Calculated properties

formula  symmetry  case  method  result  measured
MgSbSe2I  C2/m  (100) surface, 19.8 Å film  rSCAN  ionization energy 5.70 eV  -
cubic KNbO3  -  -  r2SCAN  volume 12.8 Å³ per atom  KNbO3 (P4mm): volume 12.98 Å³/atom (diffraction)